Simulation summary

[WC] tetragonal ThGeSe (space group I4/mmm), -1.2% uniaxial strain along [100]: density of electronic states g(E) within roughly 0.2 eV on either side of the Fermi level = 0.181 states/eV per atom
[LDA] tetragonal ZrWTe8 (space group P422), +1.6% uniaxial strain along [110]: density of electronic states g(E) within roughly 0.2 eV on either side of the Fermi level = 0.281 states/eV per atom
[revPBE] ZrSnSe4, freestanding sheet, on the lattice of ZrSnS4: density of electronic states g(E) within roughly 0.2 eV on either side of the Fermi level = 0.215 states/eV per atom
[GGA-PBEsol] cubic NaAg (space group Fd-3m): density of electronic states g(E) within roughly 0.2 eV on either side of the Fermi level = 0.302 states/eV per atom, average Fermi velocity = 8.992 10⁵ m/s
[PW91] orthorhombic CuSn2 (space group Cmmm), on the lattice of CuIn2: density of electronic states g(E) within roughly 0.2 eV on either side of the Fermi level = 0.392 states/eV per atom
[GGA-PBEsol] tetragonal AgCu2Ga (space group P4/mmm): density of electronic states g(E) within roughly 0.2 eV on either side of the Fermi level = 0.266 states/eV per atom, average Fermi velocity = 10.59 10⁵ m/s
[GGA-PBE] 3C-barium ruthenate, on the lattice of SrRuO3: density of electronic states g(E) within roughly 0.2 eV on either side of the Fermi level = 0.546 states/eV per atom, spin polarization near the Fermi level = -0.33 %, largest atomic spin magnetic moment = 0.830 μ_B
[GGA-PBEsol] tetragonal HfTaC2 (space group P4/mmm), at 10 GPa: density of electronic states g(E) within roughly 0.2 eV on either side of the Fermi level = 0.267 states/eV per atom
[GGA-PBE] rock-salt chromium nitride (space group Fm-3m), on the lattice of VN: density of electronic states g(E) within roughly 0.2 eV on either side of the Fermi level = 1.189 states/eV per atom, average Fermi velocity = 2.172 10⁵ m/s, spin polarization near the Fermi level = 70.02 %, largest atomic spin magnetic moment = 2.374 μ_B; vs expt.: unstrained CrN (Fm-3m): ordered moment = 2.4 μB (for Cr, in the orthorhombic phase below the Néel point, by neutron diffraction)
[GGA-PBE] cubic PbCrO3 (space group Pm-3m), on the lattice of PbVO3: density of electronic states g(E) within roughly 0.2 eV on either side of the Fermi level = 0.604 states/eV per atom, spin polarization near the Fermi level = 100 %, largest atomic spin magnetic moment = 1.953 μ_B; vs expt.: unstrained PbCrO3 (Pm-3m): ordered moment = 1.9 μB (for Cr, neutron diffraction)
[PBE+U] cubic KNaVF6 (space group F-43m): density of electronic states g(E) within roughly 0.2 eV on either side of the Fermi level = 0.822 states/eV per atom, spin polarization near the Fermi level = 100 %, largest atomic spin magnetic moment = 1.118 μ_B
[LDA] S-MgCuAl2: density of electronic states g(E) within roughly 0.2 eV on either side of the Fermi level = 0.275 states/eV per atom